DFT results

[r2SCAN meta-GGA] trigonal Co1 Ga35 N36 (P3m1), (110) surface: surface energy = 1.8 J/m2
[HSE06 hybrid DFT] spinel CdAl2Se4: calculated least direct gap = 2.53 eV, calculated band gap with spin-orbit coupling = 2.38 eV; vs experimental value: CdAl2Se4 (I-4): band gap 3.07 eV (single crystal, 85 K, transmittance and reflectance)
[r2SCAN meta-GGA] orthorhombic Cd1 Cu1 Ga1 S3 (C2221), neutral vacancy on the S sublattice, in the sulfur-rich limit: formation energy = 2.6 eV
[r2SCAN meta-GGA] monoclinic Ge2 Mg2 Pt1 (C2/m): density = 7.10 g/cm³, energy above competing phases = 27 meV/atom, cohesive energy = 3.85 eV/atom, states at Fermi level = 0.27 per eV per atom
[HSE06 hybrid DFT] orthorhombic In3 O7 V1 (Cmcm): calculated band gap = 2.7 eV
[r2SCAN meta-GGA] Pd2GaSb (P21/c): bulk modulus = 116 GPa
[r2SCAN meta-GGA] L21 CuAuZn2, (331) surface: work function = 4.5 eV
[r²SCAN+rVV10] triclinic C4 F12 P2 (P-1): depth of the self-trapped hole's level = 0.91 eV, hole self-trapping energy = 0.333 eV
[r²SCAN+U+rVV10] α-Fe2O3, (11-20) surface: surface energy = 1.8 J/m2; vs experimental value: Fe2O3 (R-3c): mean surface energy 1.35 J/m² (300 K)
[r²SCAN+rVV10] tetragonal As2 Be1 Ge1 (I-42d) (remark: no self-trapped carrier was found): hole self-trapping energy = 0.00 eV
[r2SCAN meta-GGA] tetragonal Ni4 P2 Y1 (P42/mnm): density = 7.18 g/cm³, energy above competing phases = 9 meV/atom, cohesive energy = 5.06 eV/atom, states at Fermi level = 0.72 per eV per atom
[r2SCAN meta-GGA] 3R-YCuO2, interstitial Co atom (remark: with one Cu atom pushed out of its site): volume that one added Co atom takes up = 1.0 Å³